GGA-PBEsol run on YCuOSe in P4/nmm, at 10 GPa finished: theoretical smallest direct gap = 1.748 eV [measured: YCuOSe (tetragonal layered LaCuOS-type, P4/nmm) at ambient pressure: band gap = 2.58 eV (powder, diffuse reflectance)]